ScNi3H (Pm-3m)
functional: r2SCAN+rVV10
density: 7.27 g/cm³
energy above competing phases: 39 meV/atom
cohesive energy: 4.61 eV/atom
states at Fermi level: 0.09 per eV per atom

Cs₃Sb₂Cl₉ (R3m, no. 160)
functional: hybrid DFT (HSE06)
calculated least direct gap: 3.93 eV
measured: Cs3Sb2Cl9 (orthorhombic beta phase, Pnma): optical gap = 2.98 eV (UV-vis diffuse reflectance)

lanthanum zirconium arsenide (LaZrAs) (I4/mmm, no. 139)
functional: r2SCAN+rVV10
energy of formation: -1.15 eV/atom

yttrium silver telluride (YAgTe₂) (P4̄2₁m, no. 113)
functional: hybrid DFT (HSE06)
calculated least direct gap: 1.48 eV